First-principles data

* NiO (P63/mmc): r2SCAN+U mean atomic volume 9.2 Å³ per atom; vs lab value: NiO (Fm-3m): volume = 9.11 Å³/atom (diffraction)
* HfNb2O7 (P-1): r2SCAN+rVV10 mean atomic volume 10.1 Å³ per atom
* TiAl2MgO6 (R-3, rhombohedral): r2SCAN+rVV10 mean atomic volume 9.3 Å³ per atom
* MoWBeZnN4 (Pm, monoclinic): r²SCAN mean atomic volume 9.7 Å³ per atom